First-principles data

* La$_2$Bi (space group I4/mmm): r2SCAN+rVV10 compression modulus 51 GPa
* CaPtAl$_2$ (space group Cmcm): DFT-r2SCAN compression modulus 68 GPa
* In2SiSe (space group I-42d): DFT-r2SCAN compression modulus 51 GPa
* TlPrS$_2$ (space group R$\bar{3}$m): DFT-r2SCAN compression modulus 45 GPa
* Li$_2$MnGeO$_4$ (space group Pmn2$_1$): r2SCAN+U compression modulus 88 GPa
* Cd$_2$GeSiAs$_4$ (space group I$\bar{4}$): DFT-r2SCAN compression modulus 65 GPa
* BaSn(AsO$_4$)$_2$ (space group C2/m): DFT-r2SCAN compression modulus 58 GPa
* In$_2$Ga$_4$O$_9$ (space group P$\bar{3}$c1): DFT-PBEsol compression modulus 198 GPa
* AlHS (space group Pnnm): r2SCAN+D4 compression modulus 18 GPa
* Li$_2$PbO$_3$ (lithium metaplumbate) (space group C2/c): DFT-r2SCAN compression modulus 84 GPa
* TiPd$_3$Al (space group Cmcm): DFT-r2SCAN compression modulus 175 GPa
* Tb$_4$RuGa$_{12}$ (space group Im$\bar{3}$m): DFT-r2SCAN compression modulus 90 GPa
* Y$_4$TiN$_5$ (space group Immm): DFT-r2SCAN compression modulus 184 GPa
* Ca$_2$VN$_3$ (space group C2/c): DFT-r2SCAN compression modulus 103 GPa
* Cs$_2$NaGaP$_2$ (space group Ibam): DFT-r2SCAN compression modulus 20 GPa
* GdNbO$_4$ (gadolinium niobate) (space group C2/c): DFT-r2SCAN compression modulus 144 GPa [experimental value: bulk modulus 164 GPa (powder, high-pressure X-ray diffraction)]
* CaB$_2$O$_4$ (calcium metaborate) (space group Pbcn): DFT-r2SCAN compression modulus 84 GPa
* ordered TiGe$_{0.25}$Si$_{0.75}$ (space group P2$_1$/m): DFT-r2SCAN compression modulus 150 GPa
* YAu (space group Cmcm): DFT-r2SCAN compression modulus 90 GPa
* AgCu$_2$PTe$_4$ (space group I$\bar{4}$2m): r2SCAN+rVV10 compression modulus 58 GPa
* Mn$_2$NbS$_6$ (space group C2/m): r2SCAN+rVV10 compression modulus 39 GPa
* BaSr2O3 (space group Immm): r2SCAN+rVV10 compression modulus 89 GPa
* La$_{12}$Y$_{11}$BiO$_{24}$(O$_2$)$_{12}$ (space group Cm): DFT-r2SCAN compression modulus 139 GPa
* BiGeTe3 (space group R-3): r2SCAN+D4 compression modulus 21 GPa